We ran r2SCAN meta-GGA on the (0001) surface of Zr5Sn3Si (P63/mcm) and found that its work function is 3.47 eV.
We ran r2SCAN+rVV10 on the (001) surface of Sc2SbSe (Pmmn) and found that its surface energy is 0.92 J/m².
We ran r2SCAN meta-GGA on Sn4Ag4Nd3(0 1 1) surface (No. 71) and found that its surface energy is 1.00 J/m².
We ran the study of adsorption in the RPA (on RPBE's orbitals and structures) on Ga2Rh3La(0001) surface (No. 191) (sites: 2) and found that its energy of CO on one atom less that at its best other site, in the RPA is 0.28 eV.
We ran r2SCAN+rVV10 on Zr2ScSb (No. 63) and found that its bulk modulus is 88 GPa.
When cobalt monotelluride (No. 194) is calculated with r2SCAN+rVV10, the net moment is 0.00 μB per atom.
When La4Mg3Ni2 (P2/m) is calculated with r2SCAN+rVV10, the density is 5.16 g/cm³, the energy above competing phases is 4 meV/atom, the cohesive energy is 3.76 eV/atom and the states at Fermi level is 0.94 per eV per atom.
When yttrium sulfofluoride (No. 63) is calculated with r2SCAN meta-GGA, the volume is 20.6 Å³ per atom. In the lab, YSF (P63/mmc) shows a volume of 19.88 Å³/atom (diffraction).
When NiThSi (No. 109) is calculated with r2SCAN meta-GGA, the shear modulus is 42 GPa and the Young's modulus is 114 GPa.
We ran r2SCAN meta-GGA on BeTaB (No. 194) and found that its density is 11.26 g/cm³, its energy above competing phases is 18 meV/atom, its cohesive energy is 6.69 eV/atom and its states at Fermi level is 0.08 per eV per atom.
When niobium monoarsenide (No. 225) is calculated with r2SCAN meta-GGA, the density is 7.67 g/cm³, the cohesive energy is 4.99 eV/atom and the states at Fermi level is 0.863 per eV per atom. In experiments on NbAs (tetragonal, I41md), the density is 7.93 g/cm³.
When Rb on Ba's site in BaTi4(PO4)6 (R-3) is calculated with the study of a defect (r2SCAN, against HSE06's band edges, with one trapped carrier's self-interaction removed), the defect's formation energy in mid-gap, under the growth that favours it is 0.34 eV.
When lutetium orthoaluminate (No. 62) is calculated with G0W0 with spin-orbit coupling, the theoretical band gap is 8.66 eV.
We ran HSE06 hybrid DFT on CaAl2Si2-type BaMg2As2 (P-3m1) and found that its theoretical least direct gap is 2.22 eV and its theoretical band gap with spin-orbit coupling is 1.56 eV.
When Cu2Ni3La (No. 191) is calculated with GGA-PBEsol, the shear modulus is 60 GPa and the Young's modulus is 157 GPa.
When a Ni(i) center in CdHgTeS (No. 160) is calculated with the study of a defect (r2SCAN+rVV10, against HSE06's band edges), the defect's formation energy in mid-gap, under the growth that favours it is 1.21 eV and the interstitial's formation energy in mid-gap, from its element is 1.04 eV.